First-principles data

aluminium monosulfide, two-dimensional crystal
functional: DFT (LDA)
electron affinity: 4.2 eV

trigonal ordered In0.5Ga0.5Se (space group P-3m1), two-dimensional crystal, 3 layers
functional: r2SCAN+D4
remark: doubtful
electron affinity: 4.5 eV

BAlAsSb (space group R3m), (11-20) surface, 5.8 Å film
functional: HSEsol
electron affinity: 4.2 eV

β-trisilicon tetranitride, (0001) surface, 5.9 Å film
functional: DFT-PBE
electron affinity: 3.9 eV
experiment: Si3N4 (amorphous): electron affinity = 2.1 eV

trigonal Cd2MgO3 (space group P3m1), (11-20) surface, 5.2 Å film
functional: DFT-r2SCAN
electron affinity: 4.0 eV

rhombohedral scandium orthoaluminate (space group R3c), (11-20) surface, 7.7 Å film
functional: DFT (LDA)
electron affinity: 3.3 eV

rhombohedral ordered Sc0.75Al0.25N (space group R-3m), (11-20) surface, 7.8 Å film
functional: DFT-PBEsol
electron affinity: 3.2 eV

orthorhombic GeS (space group Pnma), sheet, 2 layers
functional: rev-vdW-DF2
electron affinity: 3.7 eV
experiment: GeS (Pnma): electron affinity = 4.11 eV (photoemission ionisation energy minus band gap)